Ba2In2O5 (space group Ima2), +1% uniaxial strain along [010] / DSH / computed band gap E_g: 3.12 eV [measured: Ba2In2O5 (Ima2): optical gap = 2.94 eV (at an unstated temperature, by diffuse reflectance spectroscopy, on a polycrystal)]
tetragonal WO3 (space group P4/ncc), +2.4% axial strain in the [100] direction / HSE / computed band gap E_g: 1.64 eV [measured: unstrained WO3 (monoclinic): band gap = 2.6 eV (approximate value)]
V3Mn2Al (space group P4/mmm) / r²SCAN / computed band gap E_g: 0.00 eV
TaWMo4RuIr (space group Pmm2) / r²SCAN / computed band gap E_g: 0.00 eV